Calculated properties

According to DFT-PBEsol, Li2In2GeS6 in Cc has a volume of 22 Å³/atom. When it is measured, the volume is 22.29 Å³/atom (296 K, diffraction).
At the DFT-PBEsol level, ceria (CeO2) in Fm-3m shows a volume of 13 Å³/atom. When it is measured, the volume is 13.19 Å³/atom (295 K, diffraction).
According to PBE+D3, Ti2AlC MAX phase in P63/mmc has a volume of 13 Å³/atom.
According to PBE+D3, CsYCdSe3 in #63 has a volume of 31 Å³/atom. Experiment gives it a volume of 30.91 Å³/atom (153 K, diffraction).
According to HSE06+D3, CoNb2O6 in Pbcn (remark: D3 may have made this false) has a volume of 11 Å³/atom. Measurements on CoNb2O6 (Pbcn) find a volume of 11.32 Å³/atom (diffraction).
At the r²SCAN+D4 level, franklinite (ZFO) shows a volume of 11 Å³/atom. As measured, it has a volume of 10.74 Å³/atom (diffraction).
According to PET-MAD (a learned potential that was trained on r²SCAN), at its own relaxed structure and not DFT's, tellurium tetrachloride in #15 has a volume of 32 Å³/atom. In experiments on it, the volume is 30.23 Å³/atom (diffraction).
At the DFT-r2SCAN level, GdNi in #63 shows a volume of 20 Å³/atom. Measurements on it find a volume of 20.66 Å³/atom (diffraction).
At the DFT-HSE06 level, stannite CCoTS shows a volume of 20 Å³/atom. When it is measured, the volume is 19.63 Å³/atom (diffraction).
According to vdW-DF-cx, KCu3S2 in #12 has a volume of 17 Å³/atom. As measured, KCu3S2 (C2/m) has a volume of 18.23 Å³/atom (diffraction).
At the optB88-vdW level, LBO (lithium triborate) shows a volume of 9 Å³/atom. In the lab, it shows a volume of 8.95 Å³/atom (223 K, diffraction).
At the DFT-PBEsol level, chalcopyrite AgFeSe2 shows a volume of 23 Å³/atom.
At the DFT-HSE06 level, vanadium(III) chloride in #148 shows a volume of 28 Å³/atom. In experiments on VCl3 (R-3), the volume is 22.62 Å³/atom (diffraction).
According to revPBE, Mn2Mo3O8 in #186 has a volume of 12 Å³/atom. When it is measured, the volume is 11.50 Å³/atom (diffraction).
According to revTPSS, Na2SiO3 in Cmc21 has a volume of 13 Å³/atom. As measured, it has a volume of 12.58 Å³/atom (diffraction).
At the AM05 level, orthorhombic lead hafnate in #55 shows a volume of 14 Å³/atom. Experiment gives it a volume of 14.12 Å³/atom (diffraction).
At the optB88-vdW level, dhcp lanthanum in #194 shows a volume of 36 Å³/atom. In the lab, it shows a volume of 37.42 Å³/atom (diffraction).
According to PBE0, BaGa2Ge2O8 in P21/c has a volume of 16 Å³/atom. As measured, it has a volume of 15.61 Å³/atom (diffraction).
According to DFT-PBE, TlAsS2 in #14 has a volume of 29 Å³/atom. When TlAsS2 (P21/c) is measured, the volume is 25.61 Å³/atom (diffraction).
According to B3LYP, α-samarium in #166 has a volume of 35 Å³/atom. Measurements on it find a volume of 33.12 Å³/atom (diffraction).
According to B3LYP, cubic Laves phase ZrV2 has a volume of 18 Å³/atom. As measured, ZrV2 (Fd-3m) has a volume of 17.01 Å³/atom (diffraction).
At the DFT-r2SCAN level, barium titanium germanate in #35 shows a volume of 16 Å³/atom. In the lab, it shows a volume of 15.61 Å³/atom (diffraction).
According to revPBE, gamma-indium monoselenide (remark: it relaxed far from the starting structure) has a volume of 42 Å³/atom.
At the vdW-DF3-opt2 level, trimanganese tetroxide in #141 shows a volume of 11 Å³/atom. In experiments on it, the volume is 11.22 Å³/atom (diffraction).